Calculated properties

optPBE-vdW gives La2In2TeSe3 (space group Pm) a ΔH_f of -1.3 eV/atom. r2SCAN+D3(BJ) predicts that SiSbH (space group P3m1) has an atomic volume of 23 Å³/atom. mBEEF predicts that AuCaAs (space group I41md) has an atomic volume of 23 Å³/atom. r²SCAN gives B2NP (space group I-42d) (-2.4% biaxial strain in the (001) plane) a calculated lowest direct bandgap of 3.003 eV. r²SCAN gives zinc-blende AlP (biaxially strained by -1.5% in the (111) plane) an atomic volume of 20 Å³/atom. MS-B86bl predicts that Sc3C (space group P63/mcm) (remark: doubtful: it includes the strain energy of another functional's geometry) has a ΔH_f of -0.2 eV/atom. r2SCAN+SOC predicts that Rb4KH5 (space group R-3m) has a calculated band gap of 3.4 eV. r²SCAN gives PbZn2AuCa (space group I4mm) an atomic volume of 22 Å³/atom. r2SCAN+rVV10 predicts that InHfS (space group P4/nmm) has an atomic volume of 20 Å³/atom. r²SCAN gives AlGa2MgSr (space group I-4m2) a ρ(300 K) of 14 uOhm cm. HSE06 gives InAlPAs (space group Pmc21) (on the lattice of InAlPSb) a calculated lowest direct bandgap of 1.077 eV. r2SCAN+D3(BJ)-ATM gives BiYNa2TeSe3 (space group Pm) a calculated band gap of 2.1 eV. optB88-vdW gives hexagonal C40 TiSi2 a DOS near E_F (about ±0.2 eV) of 0.437 states/eV per atom. r²SCAN predicts that Ga2AlMoSc2 (space group C2/m) has an atomic volume of 18 Å³/atom. r²SCAN gives PtCu2Ti (space group P4mm) a basal-plane resistivity scaling figure of merit (ρ_0λ) of 8.473 10⁻¹⁶ Ω m² and a c-axis resistivity–mean free path product of 13.60 10⁻¹⁶ Ω m². SG4 predicts that Ta10TiZr (space group C2/m) (remark: doubtful: it includes the strain energy of another functional's geometry) has an excess enthalpy over a mechanical mixture of Cmmm TiTa5 and Cmmm ZrTa5 of 4.426 meV per atom. PBEsol predicts that BaCuSn3 (space group I4mm) (+1% biaxial strain in the (100) plane, other dimensions held) has a DOS near E_F (about ±0.2 eV) of 0.275 states/eV per atom, a strain energy of 1.954 meV per atom and a mean in-plane stress (negative in compression) of 1.157 GPa. r²SCAN predicts that MgLa2TiO6 (space group C2/m) has a calculated band gap of 3.7 eV. PBEsol gives Sn3Ba2O8 (space group C2/m) (biaxially strained by -0.75% in the (001) plane) (remark: without LO-TO splitting) a highest optical phonon frequency at Γ of 595 cm^-1. HSE06 predicts that In2ZnSe4 (space group P-42m) has an atomic volume of 28 Å³/atom. Measurements on In2ZnSe4 (I-4) find a volume of 26.60 Å³/atom (diffraction). PBEsol predicts that PbSrNa2Cl6 (space group R3) has a frequency of the lowest Γ-point optical mode (negative values denote imaginary frequencies) of 60.27 cm^-1, a mean high-frequency relative permittivity of 3.062, an isotropically averaged refractive index n(λ → ∞) of 1.750 and a linear birefringence (e-ray index minus o-ray index) of -0.012. PET-OMAD-S (machine-learned potential) gives Li4OI2 (space group I4/mmm) a frequency of the lowest Γ-point optical mode (negative values denote imaginary frequencies) of 87.30 cm^-1, an average lattice thermal conductivity at room temperature of 1.748 W m⁻¹ K⁻¹, a κ_ph(300 K) perpendicular to the c axis of 2.338 W m⁻¹ K⁻¹, a κ_ph ∥ c at room temperature of 0.567 W m⁻¹ K⁻¹ and a lattice thermal conductivity (κ_xx + κ_yy + κ_zz)/3 at room temperature with one isotope per element of 1.757 W m⁻¹ K⁻¹. HSE06 predicts that Cd4MgSeS4 (space group I-4) has a maximum zone-centre phonon frequency ω_max of the modelled cell of 330.9 cm^-1 and an excess enthalpy over a mechanical mixture of I-4 MgCd4S5 and I-4 MgCd4Se5 of -1.765 meV per atom. WC predicts that L12 Ni3Cr (space group Pm-3m) has a DOS near E_F (about ±0.2 eV) of 1.126 states/eV per atom, an average band velocity magnitude at E_F of 2.193 10⁵ m/s, a spin polarization around the Fermi energy of 75.96 % and a highest spin magnetic moment among all atomic sites of 1.992 Bohr magnetons. r²SCAN predicts that ZrLaC (space group Pmmn) has a λ_ep of 0.468 and a 300 K electron mean free path of 3.324 nm. HSE06 gives Au4MnHf (space group P4/mmm) (pressurized to 8 GPa) an atomic volume of 17 Å³/atom. PBEsol gives In4NAs3 (space group P3m1) (pressurized to 1.5 GPa) (remark: without LO-TO splitting) a highest optical phonon frequency at Γ of 496 cm^-1. r²SCAN predicts that RbGaGeCl6 (space group P312) has a ΔH_f of -1.4 eV/atom. r²SCAN gives GeSbF5 (space group C2/c) (remark: doubtful) a reciprocal of the direction-averaged inverse hole effective mass of 0.894 m_0. LDA predicts that In3Al3Ni2Co4 (space group I4/mmm) has a DOS near E_F (about ±0.4 eV) of 0.657 states/eV per atom, a spin polarization around the Fermi energy of 1.65 % and a highest spin magnetic moment among all atomic sites of 0.325 Bohr magnetons. PBEsol predicts that PtMo2Ta (space group Ama2) has a θ_D^el of 350.5 K. r²SCAN predicts that Sr2Cu2MgO2Se2 (space group I4/mmm) has a ΔH_f of -1.9 eV/atom.